DFT results

1. scandium indium aluminum nitride (Sc3In2AlN6) [C2/m]: PBEsol calculated Eg 1.08 eV
2. Al2BAs3(11-20) surface [P3m1], thickness t = 9.5 Å: PBE (remark: doubtful: it includes the strain energy of another functional's geometry) surface formation energy 0.48 J/m2
3. ordered Al0.5In0.5GaZnO4 [C2/m]: PBEsol ΔEf -1.99 eV per atom
4. ordered LiBr0.5I0.5 [P3m1], neutral Li-site vacancy (next to 3 Br and 1 I), relative to the pure elements, supercell of 36 atoms: PBEsol formation enthalpy 3.81 eV
5. TiNbRu4Al2 intermetallic [R-3m], Hf atom occupying a Nb lattice site, site fraction 1/4: LDA (remark: doubtful) DOS near EF (about ±0.4 eV) 0.546 states/eV per atom
6. hexagonal CdTe(10-10) surface, thickness t = 8.1 Å: HSE06@PBE calculated smallest valence-to-conduction band gap at the same k-point 2.011 eV; vs experiment: CdTe (P63mc): band gap 1.47 eV (film, UV-Vis absorption)
7. ThGa2 intermetallic [P6/mmm], Y atom occupying a Th lattice site, site fraction 1/8: r2SCAN lattice parameter a 4.227 Å, c 4.273 Å, mean dopant–neighbour distance over the 12 closest atoms 3.225 Å, volumetric strain based on volume per atom -0.697 %
8. ordered MoSe1.5Te0.5 [P-3m1], Sb atom occupying a Te lattice site, site fraction 1/6: r²SCAN+rVV10 calculated HOMO-LUMO gap 0.000 eV
9. NbW2CN2 [P3m1], Hf atom occupying a Nb lattice site, site fraction 1/4: PBE DOS near EF (about ±0.4 eV) 0.241 states/eV per atom
10. rock-salt ScN [Fm-3m], (110) surface, 11.1 Å film: RPBE (remark: doubtful: it includes the strain energy of another functional's geometry) surface formation energy 2.51 J/m2
11. ordered In0.5Ga0.5N(11-20) surface [P3m1], thickness t = 5.0 Å: HSE06@PBE calculated Eg 1.62 eV; vs experiment: In0.5Ga0.5N (alloy, wurtzite, P63mc): band gap 1.75 eV (film, 295 K, optical absorption)
12. ruthenium oxide (RuO2) [P42/mnm], N atom occupying an O lattice site, site fraction 1/16: r2SCAN DOS near EF (about ±0.4 eV) 0.594 states/eV per atom